Ga$_5$AlN$_6$ (P31m), +4.5% biaxial (0001) strain at constant perpendicular cell length; DFT-PBEsol; calculated E$_g$^dir: 1.576 eV
ZnSO$_4$ (zinc sulfate) (F$\bar{4}$3m); HSE03; calculated E$_g$^dir: 6.211 eV
BaSrHf2O6 (Imm2), at 20 GPa; HSE03; calculated E$_g$^dir: 5.451 eV
InAl3O6 (Cm), +1.6% biaxial strain in the (010) plane; DFT-PBEsol; calculated E$_g$^dir: 3.240 eV
GeSiO4 (P21), +1.6% uniaxial strain along [001]; DFT-PBE; calculated E$_g$^dir: 4.229 eV
Ga$_2$AlPAs$_2$ (Imm2), uniaxial strain ε = +1.2% along [001]; DFT (LDA); calculated E$_g$^dir: 1.246 eV
SnGeSiSe$_6$ (P2), (100) in-plane biaxial strain of -0.8%; PBEsol+D3(BJ); calculated E$_g$^dir: 0.267 eV
TiO$_2$ (titanium dioxide) (Pnma); r2SCAN0; calculated E$_g$^dir: 5.786 eV [measured: TiO2 (anatase, I41/amd): smallest direct gap 3.5 eV]
Sr$_2$ZrHfO$_6$ (P4/mmm); DFT (LDA); calculated E$_g$^dir: 3.527 eV
LuSiGeNbO$_8$ (I$\bar{4}$m2), constrained to the LaSiGeNbO$_8$ lattice; HSE06+D3(BJ); calculated E$_g$^dir: 4.493 eV
M'-type yttrium tantalate, (010) in-plane biaxial strain of +1%; DFT (LDA); calculated E$_g$^dir: 4.251 eV [measured: unstrained YTaO4 (C2/c): band gap 5.0 eV (transmittance)]
Sc2CH2 (I-4m2); DFT-PBEsol; calculated E$_g$^dir: 1.521 eV
In$_4$GaAlP$_6$ (Cm); DFT-PBE; calculated E$_g$^dir: 0.781 eV
ordered Cs$_{0.5}$Na$_{1.5}$S (C2/m); DFT-HSE06; calculated E$_g$^dir: 2.937 eV
Ba2OCl2 (Cmmm), on the lattice of Ba2OBr2; HSE06@PBE; calculated E$_g$^dir: 4.824 eV
monoclinic AlNbO4 (C2/m); HSE06@PBE; calculated E$_g$^dir: 5.816 eV
CdSnO$_2$ (P4mm); DFT-PBEsol; calculated E$_g$^dir: 1.076 eV
SnGe2SiO8 (P2/m), +1% biaxial strain in the (001) plane, other dimensions held; DFT-r2SCAN; calculated E$_g$^dir: 2.204 eV
GeSi$_2$ (Imm2), (001) in-plane biaxial strain of +1.6%; HSE06@PBE; calculated E$_g$^dir: 1.601 eV
In3AsSb2 (Imm2), +1.5% uniaxial strain along [100]; DFT-HSE06 (remark: doubtful: the gap is so narrow that the bands may be crossed or inverted); calculated E$_g$^dir: 0.098 eV
CePbAl$_2$O$_6$ (R32), (0001) in-plane biaxial strain of -3.6%; DFT-PBE; calculated E$_g$^dir: 0.328 eV
Ba2CaWO6 (I4/m), -1.2% biaxial strain in the (110) plane; HSE06@PBE; calculated E$_g$^dir: 4.775 eV [measured: unstrained Ba2CaWO6 (I4/m): optical gap 3.6 eV (at room temperature, from the onset of optical absorption)]
BiSbSeTe$_2$ (P2$_1$/m), (010) in-plane biaxial strain of +2.4%; r2SCAN+D4; calculated E$_g$^dir: 0.498 eV
BaPdF4 (I4/mcm); DFT-PBE; calculated E$_g$^dir: 1.315 eV
ordered Hf$_{0.75}$Ti$_{0.25}$O$_2$ (Immm), (001) in-plane biaxial strain of +0.75%; DFT-PBEsol; calculated E$_g$^dir: 2.546 eV
ordered Mg$_{0.75}$Zn$_{0.25}$O (R$\bar{3}$m); DFT-PBE; calculated E$_g$^dir: 3.143 eV
CdZnSSe (P3m1); GW (G0W0@PBEsol); calculated E$_g$^dir: 1.886 eV [measured: Cd0.5Zn0.5S0.5Se0.5 (wurtzite, P63mc): band gap 2.43 eV (film, 300 K, optical transmission)]
GeSi$_2$N$_4$ (Cc); HSE06@PBE; calculated E$_g$^dir: 4.721 eV
MgCdSn2O4 (Pm), at 12 GPa; r2SCAN+D3(BJ); calculated E$_g$^dir: 1.181 eV
PbHg$_2$ZnTe$_4$ (Pmm2), (001) in-plane biaxial strain of +1%; DFT-HSE06; calculated E$_g$^dir: 1.232 eV
zincblende hafnium carbide; GW (G0W0@PBE) (remark: doubtful: the step to a band edge, which was taken from another method's bands, may not hold here); calculated E$_g$^dir: 0.612 eV
PbHfS$_3$ (Pm$\bar{3}$m), constrained to the PbVS$_3$ lattice; DFT-r2SCAN; calculated E$_g$^dir: 1.113 eV